Simulation summary

r2SCAN predicts that dhcp gadolinium (P6$_3$/mmc) has a lightness (L*) of 76, an a* (CIELAB colour) of -1, a CIELAB b* of 1 and a colour coordinate C* (CIELAB) of 2.
r2SCAN gives strontium zinc oxide (SrZnO$_2$) (R-3m) a shear modulus of 13.8 GPa, a Young's modulus of 38.7 GPa, a Poisson's coefficient ν of 0.40, a crystal density of 4.10 g/cc, a modulus of hydrostatic compression of 59.7 GPa and an A^U of 12.
r2SCAN gives holmium nitride (HoN) (Fm-3m) a bulk modulus K of 179 GPa.
r2SCAN gives Zr4MnBi2 (I4/mcm) a nearest-neighbour spacing d(Mn–Mn) of 2.68 Å, a Zr–Mn nearest-neighbor distance of 2.75 Å and a Zr–Bi nearest-neighbor distance of 3.07 Å.
r2SCAN+rVV10 gives Y$_4$SbTe$_2$S (P2/m) a volume of 27 Å³ per atom.
r2SCAN predicts that KGdP4O12 (P21) has a volume of 13 Å³ per atom. Experiment gives it a volume of 13.35 Å³/atom (diffraction).
r2SCAN+U+rVV10 predicts that Pb$_5$Mn$_3$Cl$_{16}$ (lead manganese chloride) (Cm) has a heat of formation of -1.4 eV per atom.
r2SCAN gives Zr$_5$Ni$_4$P$_4$ (zirconium nickel phosphide) (I4/m) a Ni–P nearest-neighbor distance of 2.27 Å and a Zr–P nearest-neighbor distance of 2.70 Å.
r2SCAN predicts that CeAm$_2$O$_6$ (cerium americium oxide) (P-3m1) has a spectral position of the reflectivity minimum of 630 nm and a minimum reflectance of the dip of 9 %.
r2SCAN predicts that intermetallic SrYGa$_4$ (I-4m2) has a spectral position of the reflectivity minimum of 480 nm and a minimum reflectance of the dip of 42 %.
r2SCAN predicts that Na$_3$B$_6$O$_{10}$Br (Pnma) has a shear modulus of 32.8 GPa, a Young's modulus of 79.6 GPa, a Poisson's coefficient ν of 0.21, a crystal density of 2.62 g/cc, a modulus of hydrostatic compression of 42.0 GPa and an A^U of 1.4.
r2SCAN+rVV10 predicts that ZrH$_2$Cl$_3$ (P6$_3$/mmc) has a net magnetization of 0.010 T and a P(E$_F$) of 9 %.
HSE06 predicts that Cs2LiAsBr6 (No. 225) has a calculated direct gap E$_g$^dir of 3.46 eV and a calculated band gap with SOC of 2.96 eV.
r2SCAN+rVV10 predicts that C$_5$H$_6$O$_4$ (P-1) has a mean atoms-in-molecules (AIM) basin volume for C of 8.2 Å^3, a mean atoms-in-molecules (AIM) basin volume for H of 4.5 Å^3 and a mean atoms-in-molecules (AIM) basin volume for O of 16.6 Å^3.
r2SCAN+rVV10 predicts that Gd$_2$CI$_2$ (P-3m1) has a hole effective mass in the ab plane of 0.73 m_0 and a hole effective mass along c of 3.8 m_0.
r2SCAN predicts that manganese diboride (MnB$_2$) (Immm) has a Drude plasma frequency of 2.10 eV, a root-mean-square Fermi velocity of 2.76 ×10⁵ m/s, a bulk resistivity × electron mean free path of 36.6 ×10⁻¹⁶ Ω m², a minimum plasma energy ħω_p of 1.93 eV, a max. plasma freq. of 2.40 eV and a product of bulk resistivity and mean free path (ρ$_{0λ}$) along the optimal axis of 31.3 ×10⁻¹⁶ Ω m².
r2SCAN gives Pd$_2$PtSb (palladium platinum antimonide) (F-43m) a density of states at the Fermi level of 0.50 per eV per atom.
r2SCAN+rVV10 gives KY$_3$Ag$_2$Se$_6$ (potassium yttrium silver selenide) (C2/m) a mean atoms-in-molecules (AIM) basin volume for K of 18.7 Å^3, a mean atoms-in-molecules (AIM) basin volume for Ag of 21.8 Å^3, a mean atoms-in-molecules (AIM) basin volume for Y of 15.2 Å^3 and a mean atoms-in-molecules (AIM) basin volume for Se of 33.4 Å^3.
r2SCAN gives Ba$_2$Pd$_6$InSi (barium palladium indium silicide) (R-3m) a mean atoms-in-molecules (AIM) basin volume for Ba of 27.7 Å^3, a mean atoms-in-molecules (AIM) basin volume for Pd of 22.7 Å^3, a mean atoms-in-molecules (AIM) basin volume for In of 21.5 Å^3 and a mean atoms-in-molecules (AIM) basin volume for Si of 12.8 Å^3.
r2SCAN+U gives NaCeP4O12 (P21/c) a P–O nearest-neighbor distance of 1.48 Å, a Na–O nearest-neighbor distance of 2.37 Å and a Ce–O nearest-neighbor distance of 2.43 Å.
r2SCAN predicts that Sr$_2$Rh$_3$O$_8$ (strontium rhodium oxide) (C2/m) has a bulk modulus K of 127 GPa.
HSE06 gives BaSeS (Cmcm) a calculated band gap of 1.8 eV.
r2SCAN+rVV10 gives C$_3$H$_5$N$_5$O$_3$Zn (Cc) a bulk/shear modulus ratio of 2.67, a P-wave velocity V$_P$ of 4.87 km s⁻¹, a transverse wave speed c$_T$ of 2.43 km s⁻¹, a mean sound velocity v$_m$ of 2.73 km s⁻¹, a Debye temperature of 385 K and a κ$_L$,min of 1.2 W m⁻¹ K⁻¹.
r2SCAN gives Ag$_3$Se$_2$ (silver selenide) (P-42$_1$m) a shear modulus of 10.5 GPa, a Young's modulus of 29.9 GPa, a Poisson's coefficient ν of 0.42, a crystal density of 6.94 g/cc, a modulus of hydrostatic compression of 59.1 GPa and an A^U of 0.25.
r2SCAN gives intermetallic HfAu$_2$ (I4/mmm) a mean atoms-in-molecules (AIM) basin volume for Hf of 13.1 Å^3 and a mean atoms-in-molecules (AIM) basin volume for Au of 21.0 Å^3.
r2SCAN predicts that intermetallic Sc$_{14}$HfTi (Amm2) has a Ti-projected spin moment magnitude from a calculation with spin-orbit coupling of 0.76 Bohr magnetons and a total spin magnetic moment with spin-orbit coupling of 7.30 μB per formula unit.
r2SCAN gives Ta6W (R-3) an electron occupation of the 5d subshell per tantalum atom of 4.0, a band center ε_5d − E$_F$ of occupied Ta states of -1.80 eV, an electron occupation of the 5d subshell per tungsten atom of 5.0 and a band center ε_5d − E$_F$ of occupied W states of -2.04 eV.
r2SCAN predicts that intermetallic ScZrNi$_2$Al$_4$ (Amm2) has a reflectance at 450 nm of 46 %, a reflectance at 550 nm of 53 %, a reflectance at 633 nm of 54 % and a reflectance at 650 nm of 55 %.
HSE06 gives Ba2MnZrO6 (Fm-3m) a highest Mn on-site moment magnitude within atom-centered spheres of 2.66 Bohr magnetons.
r2SCAN predicts that Ni$_6$Pt$_2$Sb (nickel platinum antimonide) (P-1) has a Drude plasma frequency of 4.26 eV, a root-mean-square Fermi velocity of 2.98 ×10⁵ m/s, a bulk resistivity × electron mean free path of 9.87 ×10⁻¹⁶ Ω m², a minimum plasma energy ħω_p of 3.71 eV, a max. plasma freq. of 4.59 eV and a product of bulk resistivity and mean free path (ρ$_{0λ}$) along the optimal axis of 8.62 ×10⁻¹⁶ Ω m².
r2SCAN predicts that TaNb2Ru (P4/mmm) has a Drude plasma frequency of 5.57 eV, a root-mean-square Fermi velocity of 6.80 ×10⁵ m/s, a bulk resistivity × electron mean free path of 11.8 ×10⁻¹⁶ Ω m², a minimum plasma energy ħω_p of 4.78 eV, a max. plasma freq. of 5.92 eV and a product of bulk resistivity and mean free path (ρ$_{0λ}$) along the optimal axis of 10.4 ×10⁻¹⁶ Ω m².
r2SCAN predicts that CaPtNpO6 (P-31c) has a volume of 14 Å³ per atom.